With DFT-r2SCAN, we obtain for CdSiO3 (Cm) (lattice fixed to that of ZnSiO3) (remark: doubtful) a hole mass (harmonic mean over directions) of 1.702 m_e.
Calculations on AlScO3 (Cm) (-1.6% strain applied along the [100] axis) with DFT-r2SCAN yield a longest distance from Al to its first shell of neighbours of 2.032 Å and a mean transverse strain of 0.450 %.
With PET-MAD-S 1.6 (machine-learned potential), we obtain for PbBPF10 (P-62m) (remark: without LO-TO splitting) a highest zone-center phonon of 1085 cm⁻¹.
With rVV10, we obtain for ordered WSe1.5Te0.5 (Imm2) (Imm2 ordered phase, 29% dissimilar pairs) a volume of 23 Å³ per atom.
Calculations on Zr2CaBaO6 (Imm2) (applied [001]–[010] shear of +3%) with DFT-PBEsol yield a mean distance to the nearest neighbour of 2.167 Å, a shortest distance from Zr to its first shell of neighbours of 2.066 Å and a longest distance from Zr to its first shell of neighbours of 2.138 Å.
Calculations on InAl2P3 (P3m1) (+2% uniaxial strain along [1-100], other dimensions held) with GFN1-xTB (tight binding) yield an energy relative to the unstrained cell of 3.177 meV/atom and a uniaxial stress, positive in tension of 2.181 GPa.
With PET-OMat-S (machine-learned potential), we obtain for γ-Nb4N3 (-3.6% (001) biaxial strain) a volume of 12 Å³ per atom.
With r2SCAN+D4, we obtain for simple cubic Sb (relaxed from Pm-3m) a density of states within about 0.4 eV of the Fermi level of 0.455 states/eV per atom and an energy relative to the R-3m structure of 0.00 meV/atom.
With DFT-PBE, we obtain for TiSiC2 (R3m) (on the lattice of MoSiC2) a computed smallest direct gap of 1.231 eV.
With PBE+D3, we obtain for Cs2O (R-3m) (remark: doubtful: it relaxed to a cell whose proportions differ from the given one's by over 8%) an electron effective mass of 0.34 electron masses.
Calculations on TiGeSi (Fdd2) (at 3 GPa) with PET-OMAD-S (machine-learned potential) yield a volume of 14 Å³ per atom.
With DFT-PBEsol, we obtain for WHfO4 (Pc) (applied [001]–[010] shear of +1.2%) a density of states within about 0.4 eV of the Fermi level of 0.336 states/eV per atom, an energy relative to the unstrained cell of 0.634 meV/atom and a shear stress of 1.563 GPa.
With DFT-PBE, we obtain for Lu2TaNbO8 (P2) a hole mass (harmonic mean over directions) of 1.960 m_e.
With rev-vdW-DF2, we obtain for ReMo2WS8 (Imm2) (+2.4% (010) biaxial strain, out-of-plane dimension fixed) (remark: doubtful) a density of states within about 0.4 eV of the Fermi level of 0.259 states/eV per atom.
With MACE-MPA-0 (machine-learned potential), we obtain for ZrPbSr2O6 (Fm-3m) a longitudinal speed of sound in a polycrystal of 6.031 km/s, a transverse speed of sound in a polycrystal of 3.255 km/s and an elastic Debye temperature of 436.6 K.
With DFT-PBE, we obtain for ordered Mg2Si0.5Ge0.5 (R-3m) (+1.6% (0001) biaxial strain) a lattice constant a of 4.590 Å, a lattice constant c of 21.96 Å, a density of 2.461 g/cm³, a mean distance to the nearest neighbour of 2.752 Å, a shortest distance from Ge to its first shell of neighbours of 2.762 Å and a longest distance from Ge to its first shell of neighbours of 2.804 Å.
Calculations on BaHg2SnSe4 (I222) with DFT-PBE yield a volume of 31 Å³ per atom.
With DFT-PBEsol, we obtain for ordered AlP0.25As0.75 (Cm) a formation energy of -0.5 eV per atom.
Calculations on Ca3WO6 (R-3) (-1% biaxial strain in the (0001) plane) with DFT (LDA) yield a computed smallest direct gap of 3.275 eV.
With DFT (LDA), we obtain for PdCd3 (Pm-3m) a mean Fermi velocity of 11.96 10⁵ m/s.
Calculations on frohbergite (FeTe2) with DFT-PBE yield a volume of 21 Å³ per atom. Experiment gives it a volume of 21.44 Å³/atom (diffraction).
With DFT-HSE06, we obtain for GeIn2S2Te2 (Imm2) a computed band gap of 0.0 eV.
With PBE0@PBE, we obtain for SiO2 (P6222) (+0.5% (0001) biaxial strain) a computed band gap of 8.2 eV. Measurements on unstrained SiO2 (phase not stated) find a band gap of 9.0 eV (300 K).
With r2SCAN+rVV10, we obtain for Tl3SbTe3 (R3m) (applied [0001]–[11-20] shear of +2.25%) a computed band gap of 0.4 eV.